When BaSrZrNbO6 (P4mm) (-2.4% biaxial strain in the (100) plane) is calculated with DFT (LDA), the theoretical bandgap energy is 0.0 eV.

When CdHgZnTe3 (P3m1) is calculated with DFT (PBE) (remark: doubtful: the gap is so narrow that the bands may be crossed or inverted), the theoretical bandgap energy is 0.0 eV.

We ran DFT (PBE) on Re2S3Se (P-3m1) and found that its theoretical bandgap energy is 0.0 eV.

When strontium hydride chloride (P6_3/mmc) is calculated with HSE03, the theoretical bandgap energy is 4.6 eV.

When K6ZnS4 (P63mc) (-1.5% uniaxial strain along [11-20]) is calculated with DFT (PBEsol), the theoretical bandgap energy is 2.1 eV.

We ran HSE06@PBE on NaNbS2 (P6_3/mmc) (under biaxial strain of -1.5% in the (0001) plane) and found that its theoretical bandgap energy is 1.1 eV.

Measurements on Ga3P2Sb (alloy, F-43m) find a band gap of 1.7 eV (film, spectroscopic ellipsometry). When Ga3P2Sb (P3m1) (-3% biaxial strain in (0001), no Poisson relaxation) is calculated with rSCAN, the theoretical bandgap energy is 0.2 eV.

When Mg3HgZn2O6 (P3m1) is calculated with DFT (PBEsol) (remark: doubtful: the gap is so narrow that the bands may be crossed or inverted), the theoretical bandgap energy is 0.1 eV.